r²SCAN+D4 gives Hf2CBr2 in P-3m1 a density of 8.91 g/cm³, an energy above competing phases of -51 meV/atom and a states at Fermi level of 0.18 per eV per atom.
r2SCAN predicts that the (101) face of palladium thallium arsenide (Pd5TlAs) in No. 123 has a surface energy of 1.27 J/m2.
r²SCAN+U gives aluminum tungsten oxide (Al2WO6) in No. 136 (temperature: 300, grain: 20) a lattice thermal conductivity in its best direction at 300 K by the Boltzmann equation in r2SCAN+U of 15.76 W/(m K), a mean lattice thermal conductivity with one isotope of each element at 300 K by the Boltzmann equation in r2SCAN+U of 15.43 W/(m K), a share of the heat-carrying phonons' scattering that is by four-phonon collisions at 300 K by the Boltzmann equation in r2SCAN+U of 3.0 %, a free path beyond which half of the heat is carried at 300 K by the Boltzmann equation in r2SCAN+U of 64.5 nm, a lattice thermal conductivity along a at 300 K by the Boltzmann equation in r2SCAN+U of 15.76 W/(m K) and a lattice thermal conductivity along b at 300 K by the Boltzmann equation in r2SCAN+U of 15.76 W/(m K).
r2SCAN gives the (210) face of pyrite-type NiS2 in No. 205 a surface energy of 0.79 J/m2.
r²SCAN+rVV10 gives ZnGa2GeAs4 in No. 82 a formation energy of -0.32 eV/atom.
Boltzmann equation in PET-MAD, on a structure that the potential relaxed and DFT didn't gives Rb4ZnSnBi2Te2 in No. 49 (temperature: 300) a share of the lattice thermal conductivity that is tunnelling between modes at 300 K by the Boltzmann equation in a learned potential of 16.66 %, a share of the heat-carrying phonons' scattering that is by four-phonon collisions at 300 K by the Boltzmann equation in a learned potential of 12.6 %, a free path beyond which half of the heat is carried at 300 K by the Boltzmann equation in a learned potential of 12.8 nm, a lattice thermal conductivity along a at 300 K by the Boltzmann equation in a learned potential of 0.47 W/(m K), a lattice thermal conductivity along b at 300 K by the Boltzmann equation in a learned potential of 0.28 W/(m K) and a lattice thermal conductivity along c at 300 K by the Boltzmann equation in a learned potential of 0.75 W/(m K).
Boltzmann equation in PET-MAD, on a structure that the potential relaxed and DFT didn't predicts that potassium thallium aluminum oxide (KTlAl2O4) in No. 61 (temperature: 300) has a mean lattice thermal conductivity at 300 K by the Boltzmann equation in a learned potential of 1.62 W/(m K), a lattice thermal conductivity in its best direction at 300 K by the Boltzmann equation in a learned potential of 1.82 W/(m K), a lattice thermal conductivity in its worst direction at 300 K by the Boltzmann equation in a learned potential of 1.38 W/(m K), a ratio of the best direction's lattice thermal conductivity to the worst's at 300 K by the Boltzmann equation in a learned potential of 1.32, a mean lattice thermal conductivity with one isotope of each element at 300 K by the Boltzmann equation in a learned potential of 1.63 W/(m K) and a mean width of the phonons, as a share of their frequency, at 300 K by the Boltzmann equation in a learned potential of 4.33 %.
Measurements on Si (Fd-3m) find a volume of 20.02 Å³/atom (298 K, diffraction). r²SCAN, at 300 K with vibrations predicts that 9R-Si in R-3m has a volume at 300 K with vibrations by r2SCAN of 20.27 Å³ per atom.
HSE06 gives SrS2O6 in No. 166 a calculated band gap of 6.48 eV.
r²SCAN+rVV10 gives In5Ge5Si5AsP4 in No. 31 a density of 4.55 g/cm³, an energy above competing phases of 26 meV/atom and a cohesive energy of 3.89 eV/atom.
HSE06, on the structure from r²SCAN gives Gd2Si2O7 in No. 12 an electronic permittivity of 3.03.
Boltzmann equation in the hybrid HSE06, with Sr's mass set to 40 gives strontium aluminum vanadium oxide (Sr2AlVO6) in No. 225 (temperature: 300, grain: 20, mass of: Sr, mass: 40.0) a share of the lattice thermal conductivity that is tunnelling between modes at 300 K by the Boltzmann equation in HSE06, with one element's mass changed of 11.16 %, a share of the heat-carrying phonons' scattering that is by four-phonon collisions at 300 K by the Boltzmann equation in HSE06, with one element's mass changed of 13.1 %, a free path beyond which half of the heat is carried at 300 K by the Boltzmann equation in HSE06, with one element's mass changed of 8.3 nm, a lattice thermal conductivity along a at 300 K by the Boltzmann equation in HSE06, with one element's mass changed of 8.15 W/(m K), a lattice thermal conductivity along b at 300 K by the Boltzmann equation in HSE06, with one element's mass changed of 8.15 W/(m K) and a lattice thermal conductivity along c at 300 K by the Boltzmann equation in HSE06, with one element's mass changed of 8.15 W/(m K).
PBEsol gives the (010) face of LaSiN2H in No. 29 an ionization energy of 5.77 eV.
r²SCAN, for the best-conducting or the mean polarisation gives niobium nitride (Nb4N5) in No. 87 a photon energy at which transitions between bands give an ε2 of 1 for the best-conducting or the mean polarisation of 0.61 eV.
r2SCAN predicts that calcium-ferrite-type CaGa2O4 in No. 62 has a formation energy of -2.44 eV/atom.
r²SCAN+U predicts that copper palladium oxide (Cu2PdO2) in No. 10 has a volume of 16.9 Å³/atom.
phonons at Γ and the response to a field (r²SCAN) gives copper mercury aluminum telluride (CuHg2AlTe4) in No. 121 (temperature: 600, bands: hse06, carriers: holes, doping: 19) a static permittivity, as AMSET was given it of 17.7 and a polar phonon's effective energy of 11 meV.
r²SCAN+rVV10 gives CsScP2Se6 in No. 19 a volume of 27.3 Å³/atom.
r²SCAN+rVV10 predicts that francium lutetium oxide (FrLuO2) in No. 61 has a density of 7.87 g/cm³ and an energy above competing phases of 20 meV/atom.
r2SCAN gives ZnGeTeO6 in No. 150 (temperature: 300) a lattice thermal conductivity along c at 300 K by the Boltzmann equation in r2SCAN of 6.69 W/(m K).
r²SCAN with the coupling to phonons predicts that Cu4Se5S in No. 59 has a Sommerfeld coefficient γ in r2SCAN of 27.98 mJ/(mol K²).
perturbation theory (r²SCAN) predicts that lanthanum bismuth telluride (LaBi3Te6) in No. 12 (temperature: 900, bands: hse06, carriers: electrons, doping: 19) has an electronic permittivity, as AMSET was given it of 12.7.
As measured, SiO2 (phase not stated) has a mean surface energy of 0.307 J/m² (silica). r2SCAN gives the (11-3) face of SiO2 in No. 9 (remark: may be polar) a surface energy of 1.81 J/m2.
anisotropic Eliashberg theory in r²SCAN gives YScZrB6 in P6mm (spin-orbit: if heavy) a superconducting temperature by anisotropic Eliashberg theory in r2SCAN, with any correction for spin-orbit coupling of 0.1 K.